monoclinic copper iron iodide (CuFeI4) (#5) by DFT (PBEsol) → largest atomic spin magnetic moment 3.438 Bohr magnetons
EuSeO3Cl (Pnma) by HISS → largest atomic spin magnetic moment 5.929 Bohr magnetons
Ba3MgTa2O9 (P-3m1), Mo substituting for Ta, 1 in 6 by HSE06 hybrid DFT (remark: doubtful: differences from other cells or methods may come from unequal k-meshes, smearings or other settings) → largest atomic spin magnetic moment 0.561 Bohr magnetons
tetragonal TaMn4Al3 intermetallic (#123), (110) face, 4.2 Å thick layer by HSE06 hybrid DFT → largest atomic spin magnetic moment 4.156 Bohr magnetons
hexagonal CoO (cobaltous oxide) (#186) by BEEF-vdW (remark: not the ground state) → largest atomic spin magnetic moment 1.165 Bohr magnetons [observed: CoO (Fm-3m): ordered moment = 3.8 μB (for Co, bulk)]
GeSi5 (Cc), neutral Si vacancy (site 2 of 5), 72-atom cell by DD-r2SCANH → largest atomic spin magnetic moment 0.198 Bohr magnetons
Cu2Ge3O8 (C2/m) by r2SCAN+D3(BJ) (remark: not the ground state) → largest atomic spin magnetic moment 0.706 Bohr magnetons
LiHoSe2 (R-3m) by HSE06 hybrid DFT → largest atomic spin magnetic moment 3.958 Bohr magnetons
infinite-layer LaNiO2 by HSE06 hybrid DFT → largest atomic spin magnetic moment 1.030 Bohr magnetons
monoclinic scandium chromium fluoride (Sc2CrF8) (#12), (110) face, 10.2 Å thick layer by N12 → largest atomic spin magnetic moment 3.649 Bohr magnetons
trigonal In15Ga9Te12AsSe11 (#157) by rVV10 (remark: doubtful) → largest atomic spin magnetic moment 0.058 Bohr magnetons
Mo3S5Te, neutral missing Mo atom (v_Mo) (next to 5 S and 1 Te) in a sheet, 27-atom simulation cell by MS0 → largest atomic spin magnetic moment 0.343 Bohr magnetons
ZrTiI5Br (Cm) by PBEsol+SOC (remark: doubtful: the k-mesh, or the interpolation on it, may be too coarse) → largest atomic spin magnetic moment 0.669 Bohr magnetons
tetragonal calcium nickel nitride (Ca2NiN2) (#139) by EV93 → largest atomic spin magnetic moment 1.026 Bohr magnetons
cubic cesium uranium iodide (Cs2UI6) (#225) by HSE06 hybrid DFT → largest atomic spin magnetic moment 2.066 Bohr magnetons
orthorhombic vanadium niobium oxide (VNbO4) (#60), (010) face, 5.7 Å thick layer by HSE06 hybrid DFT → largest atomic spin magnetic moment 1.538 Bohr magnetons
La4Ni3O8 (I4/mmm), W substituting for Ni (site 1 of 2), 1 in 6 by M06-SX (remark: doubtful: differences from other cells or methods may come from unequal k-meshes, smearings or other settings) → largest atomic spin magnetic moment 1.578 Bohr magnetons
orthorhombic cesium ytterbium cobalt sulfide (CsYbCoS3) (#63) by DFT (PBEsol) (remark: 4f moments left out) → largest atomic spin magnetic moment 0.700 Bohr magnetons
Pu4S3OF4 (I-42m) by r2SCAN meta-GGA → largest atomic spin magnetic moment 5.022 Bohr magnetons
monoclinic yttrium nickel fluoride (YNiF5) (#15) by BEEF-vdW (remark: not the ground state) → largest atomic spin magnetic moment 1.724 Bohr magnetons
dinickel orthosilicate spinel by SCAN0 → largest atomic spin magnetic moment 1.756 Bohr magnetons [observed: Ni2SiO4 (Pnma): ordered moment = 2.03 μB (for Ni, 2 K, neutron powder diffraction)]
cubic FeRhCoGa intermetallic (#216) by r2SCAN meta-GGA → largest atomic spin magnetic moment 3.221 Bohr magnetons
cubic PuRh3 intermetallic (#221), neutral missing Pu atom (v_Pu), 32-atom simulation cell by DFT (PBEsol) → largest atomic spin magnetic moment 3.925 Bohr magnetons
rhombohedral francium chromium selenide (FrCrSe2) (#160), (11-20) face, 7.7 Å thick layer by revTPSS → largest atomic spin magnetic moment 3.223 Bohr magnetons